1. orthorhombic TaRe (Cmmm), neutral Re vacancy defect, 32-atom cell, Re-rich: DFT (r2SCAN) defect formation enthalpy ΔH$_{f}$ 3.39 eV
2. trigonal Ga$_{3}$P$_{2}$Sb (P3m1), Zn substitutional on Ga (next to 4 P), 16.7% Zn: MS2 density of electronic states g(E) within roughly 0.4 eV on either side of the Fermi level 0.160 states/eV per atom
3. monoclinic Sc$_{2}$YAlSi$_{4}$O$_{14}$ (C2): DFT (r2SCAN) (remark: doubtful: the cell and its end members may not have kept one structure) excess enthalpy over a mechanical mixture of C2 ScYSi$_{2}$O$_{7}$ and C2 ScAlSi$_{2}$O$_{7}$ 28.21 meV/atom
4. orthorhombic CdMnTe$_{2}$ (Cmmm), Bi substitutional on Te (next to 4 Cd and 2 Mn), 1 in 16: DFT (LDA) (remark: doubtful: it includes the strain energy of another functional's geometry) substitutional energy 1.22 eV
5. orthorhombic In$_{2}$AlN$_{3}$ (Cmc2$_{1}$): DFT-PBE enthalpy of formation -0.33 eV/atom
6. rhombohedral ordered PbS$_{0.5}$Se$_{0.5}$ (R$\bar{3}$m), (11$\bar{2}$0) facet, 10.6 Å film: DFT-PBEsol computed band gap E$_{g}$ 0.00 eV; vs measured: bulk PbS0.5Se0.5 (alloy, Fm-3m): band gap = 0.33 eV (300 K)
7. rutile TiO2 (P42/mnm), (100) surface, 9.2 Å film: DFT-PBEsol electron affinity (EA) 5.29 eV; vs measured: TiO2 (rutile, P42/mnm): electron affinity = 4 eV (single crystal, vacuum-reduced n-type, derived using Au work function 4.9 eV, Au Schottky barrier height)
8. orthorhombic GeS, freestanding sheet, 3 layers: hybrid DFT (HSE06) computed band gap E$_{g}$ 2.01 eV; vs measured: GeS (Pnma): band gap = 1.6 eV (nanostructure, 60 layers, absorption edge)
9. δ′-NbN (P63/mmc), (10-10) surface, 10.3 Å film: DFT-PBEsol workfunction 3.62 eV; vs measured: NbN (phase not stated): work function = 3.92 eV
10. GaSb, (110) facet, 13.2 Å film: revPBE ionization potential 4.27 eV; vs measured: ionisation energy = 4.76 eV (single crystal, (110) face, photoelectric threshold)
11. rhombohedral Si$_{7}$P (R$\bar{3}$m), close pair: PET-OMAD-S (machine-learned potential) E(pair) − E(isolated defects) 0.150 eV
12. monoclinic In$_{3}$AlP$_{2}$As$_{2}$ (Cm): DFT-PBEsol length of lattice vector a 13.74 angstrom, b lattice parameter 4.146 angstrom, lattice constant c 7.197 angstrom, crystallographic density D$_{x}$ 4.797 g/cc, average nearest-neighbor distance 2.485 angstrom, β (conventional cell) 100.1 °
13. trigonal ordered Ga$_{0.5}$Al$_{0.5}$N (P3m1), neutral Ga vacancy defect (site 1 of 2), 32-atom cell, from the pure elements: MACE-MPA-0 (machine-learned potential) defect formation enthalpy ΔH$_{f}$ 6.68 eV
14. trigonal ordered Cd$_{0.25}$Zn$_{0.75}$O (P3m1), neutral Zn vacancy defect (site 1 of 3), 32-atom cell, from the pure elements: SevenNet-0 (machine-learned potential) defect formation enthalpy ΔH$_{f}$ 5.02 eV
15. Si, (111) facet, 9.4 Å film, hydrogen-capped: DFT-PBEsol electron affinity (EA) 3.56 eV
16. trigonal CdZnSSe (P3m1), (11$\bar{2}$0) facet, 8.0 Å film: GLLB-SC computed band gap E$_{g}$ 3.39 eV; vs measured: Cd0.5Zn0.5S0.5Se0.5 (wurtzite, P63mc): band gap = 2.43 eV (film, 300 K, optical transmission)
17. monoclinic Pt$_{3}$IrSi$_{4}$ (Cm): revTPSS (remark: doubtful: it includes the strain energy of another functional's geometry) enthalpy of formation -0.74 eV/atom
18. Hf$_{2}$Zr$_{2}$Se$_{4}$Te$_{3}$S, freestanding sheet: DFT (r2SCAN) ionization potential 5.27 eV
19. hexagonal NbSnS$_{2}$ (P6$_{3}$/mmc): PBE+rVV10L (remark: doubtful) density of electronic states g(E) within roughly 0.4 eV on either side of the Fermi level 0.319 states/eV per atom
20. tetragonal ordered Hf$_{0.5}$Zr$_{0.5}$O$_{2}$ (I4$_{1}$/a): PBEsol0 computed band gap E$_{g}$ 6.64 eV
21. trigonal HfSnS$_{4}$ (P$\bar{3}$m1), Sb substitutional on Hf, 11.1% Sb: PBE+D3(BJ) (remark: doubtful) net spin magnetic moment per cell 0.500 Bohr magnetons, maximum site-projected spin moment 0.060 Bohr magnetons
22. FeCo6 (R-3): DFT-PBEsol (remark: doubtful) density of electronic states g(E) within roughly 0.4 eV on either side of the Fermi level 1.140 states/eV per atom
23. bcc Fe, (110) facet, 4.0 Å film: BLYP magnetic moment 2.73 μB per atom
24. Ca3GeS (Pnma): DFT (LDA) (remark: doubtful: it includes the strain energy of another functional's geometry) enthalpy of formation -1.26 eV/atom
25. monoclinic Ru$_{2}$CuAg (P2/m): AM05 density of electronic states g(E) within roughly 0.4 eV on either side of the Fermi level 1.155 states/eV per atom, excess enthalpy over a mechanical mixture of R$\bar{3}$m RuCu and R$\bar{3}$m RuAg 29.25 meV/atom
26. monoclinic MgIn$_{2}$ (C2/m), neutral Mg vacancy defect, 27-atom cell: DFT-PBEsol density of electronic states g(E) within roughly 0.4 eV on either side of the Fermi level 0.434 states/eV per atom
27. tetragonal CoNiSi$_{4}$ (P4/mmm), (101) facet, 9.3 Å film: DFT (LDA) density of electronic states g(E) within roughly 0.2 eV on either side of the Fermi level 0.239 states/eV per atom
28. monoclinic Ti$_{3}$CrN$_{4}$ (C2/m), (010) facet, 7.4 Å film: DFT-PBEsol surface energy 2.78 J/m2
29. Ga2Al2Sb3As (Pm): DFT-PBE enthalpy of formation -0.21 eV/atom
30. monoclinic Cd$_{12}$Se$_{9}$TeS$_{2}$ (Cm): DFT-PBE enthalpy of formation -0.60 eV/atom
31. CuPt-ordered In$_{0.5}$Al$_{0.5}$P, neutral P vacancy defect (next to 3 Al and 1 In), 28-atom cell, from the pure elements: SevenNet-0 (machine-learned potential) defect formation enthalpy ΔH$_{f}$ 2.91 eV
32. monoclinic SnGeSiN$_{4}$ (Pm): DFT-PBE computed largest energy gap near the Fermi level 1.512 eV, computed energy gap between occupied and unoccupied states 1.512 eV